HSE06 predicts that LaCuSe2 (space group P3m1) has a calculated minimum direct energy gap of 2.52 eV.
r2SCAN+rVV10 gives scandium oxyhydroxide (space group Pmn2_1, No. 31) a calculated minimum direct energy gap of 5.12 eV.
r2SCAN+rVV10 predicts that CsPdTe (space group C2/m, No. 12) has a calculated minimum direct energy gap of 1.19 eV.
HSE06+D3 predicts that rhombohedral bismuth triiodide has a calculated minimum direct energy gap of 3.05 eV, a density ρ of 6.08 g/cm3 and a formation energy ΔEcp relative to the most competing phases of -145 meV atom⁻¹. Measurements on it find a smallest direct gap of 1.96 eV (single crystal, spectroscopic ellipsometry) and a density of 5.8 g/cm³ (hexagonal, 298 K).
HSE06 gives NaHgF3 (space group R3c) a calculated minimum direct energy gap of 3.43 eV.
HSE06 predicts that Bi3ReO8 (space group I213) has a calculated minimum direct energy gap of 3.90 eV.
r2SCANh gives wolframite-type scandium tantalate a calculated minimum direct energy gap of 5.60 eV and a density ρ of 6.93 g/cm3.
HSE06+D3 gives YBi2O4F (space group R-3m, No. 166) a calculated minimum direct energy gap of 4.32 eV, a density ρ of 8.43 g/cm3 and a formation energy ΔEcp relative to the most competing phases of 14 meV atom⁻¹.
HSE06 predicts that Ba4ZnN3F (space group I4mm, No. 107) has a calculated minimum direct energy gap of 0.99 eV.
HSE06 gives rubidium orthovanadate (space group Pmmn, No. 59) a calculated minimum direct energy gap of 5.45 eV.
HSE06+D3 predicts that lead chloride (space group P4/nmm, No. 129) has a calculated minimum direct energy gap of 4.56 eV, a density ρ of 6.06 g/cm3 and a formation energy ΔEcp relative to the most competing phases of 68 meV atom⁻¹. As measured, PbCl2 (Pnma) has a density of 5.85 g/cm³ (specific gravity). As measured, PbCl2 (orthorhombic, Pnma) has a band gap of 4.86 eV (5 K, from n=1 and n=2 excitons, assumed hydrogenic, exciton series).
HSE06 gives BaPbTi2O6 (space group Pmm2, No. 25) a calculated minimum direct energy gap of 3.63 eV.
HSE06 predicts that CrVO4-type indium phosphate has a calculated minimum direct energy gap of 4.75 eV.
r2SCAN+rVV10 gives PbZn2SnO6 (space group R-3, No. 148) a calculated minimum direct energy gap of 1.14 eV.
HSE06 predicts that BeUO4 (space group Cmcm, No. 63) has a calculated minimum direct energy gap of 3.77 eV.
HSE06+D3 gives PbGeO3 (space group R-3) a calculated minimum direct energy gap of 4.32 eV, a density ρ of 7.43 g/cm3 and a formation energy ΔEcp relative to the most competing phases of -21 meV atom⁻¹. When PbGeO3 (phase not stated) is measured, the density is 6.54 g/cm³ (single crystal).
HSE06 gives Rb3Cu3As2 (space group I-43m, No. 217) a calculated minimum direct energy gap of 1.07 eV.
HSE06 predicts that Ga4AlAs5 (space group Cmc2_1, No. 36) has a calculated minimum direct energy gap of 1.68 eV. Experimentally, Al0.2Ga0.8As (alloy, F-43m) has a band gap of 1.7 eV (film, host layers of quantum well solar cell).
HSE06 predicts that HfTiO4 (space group Cmm2) has a calculated minimum direct energy gap of 4.47 eV.
HSE06 predicts that AgCuZnCl4 (space group Pc, No. 7) has a calculated minimum direct energy gap of 3.11 eV.
HSE06 gives Zn2TeSe (space group P-4m2, No. 115) a calculated minimum direct energy gap of 1.97 eV. When ZnSe0.5Te0.5 (alloy, F-43m) is measured, the band gap is 2.3 eV.
HSE06 predicts that Sn3O4 (space group P21/c) has a calculated minimum direct energy gap of 2.76 eV.
HSE06 gives lithium zinc vanadate (space group Pna2_1, No. 33) a calculated minimum direct energy gap of 4.98 eV.
HSE06 gives CrTiO5 (space group Cmc21) a calculated minimum direct energy gap of 3.12 eV.
r2SCAN gives tetragonal sodium thioantimonate (space group P-42_1c, No. 114) a calculated minimum direct energy gap of 2.43 eV.
HSE06 predicts that rocksalt calcium selenide has a calculated minimum direct energy gap of 4.01 eV. When CaSe (Fm-3m) is measured, the smallest direct gap is 4.9 eV (at an unstated temperature).
PBEsol predicts that MgAs2O6 (space group P-31m) has a calculated minimum direct energy gap of 3.31 eV.
HSE06 gives ZnBe2N2 (space group R-3m) a calculated minimum direct energy gap of 2.88 eV and a density ρ of 4.17 g/cm3.
HSE06 predicts that Cd2SeS (space group Pmc2_1, No. 26) has a calculated minimum direct energy gap of 1.84 eV.
r2SCAN predicts that SrMgSi (space group Pnma, No. 62) has a calculated minimum direct energy gap of 0.28 eV.
HSE06 predicts that CdTaF7 (space group Imma, No. 74) has a calculated minimum direct energy gap of 6.75 eV.
HSE06 predicts that LiAg2I3 (space group Imm2, No. 44) has a calculated minimum direct energy gap of 3.22 eV.